Computed values

Calculations on PtSi3P2 [P1, #1] with r2SCAN+rVV10 yield a cell volume per atom of 17 A^3/atom.
With r²SCAN, we obtain for AlLu3O6 [R-3, #148] a cell volume per atom of 12 A^3/atom.
With r²SCAN, we obtain for Co4Fe3Ge [P4/mmm, #123] a √⟨v_F²⟩ of 7.60 10⁵ m/s, an unscreened plasma frequency along a of 5.49 eV, an ωp (E ∥ b) of 5.49 eV and a plasma energy along the c direction of 5.45 eV.
With DD-RSH-CAM, we obtain for KCOF3 [P21/c, #14] a calculated band gap of 12.8 eV.
With HSE, we obtain for defect chalcopyrite Al2ZnSe4 a calculated minimum direct band gap of 3.27 eV and a theoretical density of 4.24 g cm⁻³. Experimentally, Al2ZnSe4 (I-4) has a band gap of 3.52 eV (13 K, optical energy gap) and a density of 4.37 g/cm³ (direct experimental density, not x-ray).
Calculations on Cr on Ge's site in post-perovskite MgGeO3 [Cmcm] with the study of a defect (r2SCAN, against HSE06's band edges) yield a defect formation energy at mid-gap under the most favorable growth conditions of 0.22 eV.
Calculations on Mg3Hg2S5 [I-4m2] with r2SCAN+rVV10 yield a magnetization M of 0.0 μ_B/atom.
Calculations on VCaO2 [R-3m, #166] with HSE yield a heat of formation of -2.7 eV per atom.
With r2SCAN+rVV10, we obtain for PbCrO4B [Pnma, #62] a B0 of 92 GPa.
Calculations on Mn3W3B4 [Amm2, #38] with r²SCAN yield a maximum local magnetic moment of 2.48 Bohr magnetons, a saturation magnetization of 0.00 T, an unsigned degree of spin polarisation at EF of 0.00 % and an energy of the lowest non-ferromagnetic order relative to the ferromagnetic state of -13 meV per magnetic atom.
Calculations on GaPdSm [Pnma, #62] with r²SCAN yield a B0 of 97 GPa.
With a learned potential (on structures that it relaxed and DFT didn't), we obtain for Bi2Au4O5 [Pnna] (ion: Cu, by: interstitial, directions: 1) a copper interstitial migration energy along the most favorable pathway (machine-learning potential) of 1.004 eV.
With the study of a defect in DD-RSH-CAM (with r2SCAN's lattice and size correction), we obtain for the point defect Ni_i in zircon-type ScPO4 [I41/amd, #141] a donor level below the CBM (DD-RSH-CAM) of 1.81 eV, a defect acceptor ionization energy EA − EV from DD-RSH-CAM of 6.99 eV and a deepest defect level from the nearest band edge (DD-RSH-CAM) of 2.99 eV.
Calculations on B20 RuGe [P213] with r²SCAN yield a rigidity modulus of 90 GPa and a Young's modulus of 232 GPa.
With r²SCAN, we obtain for In32As32F [P-43m, #215] (no spin) a heat of formation of -0.2 eV per atom.
Calculations on Bi4As2S3 [P-3m1, #164] with the study of doping limits (r2SCAN+rVV10, against HSE06's band edges) yield an n-type Fermi-level pinning position below the conduction band edge of 0.13 eV and a p-type doping limit above the VBM of 0.83 eV.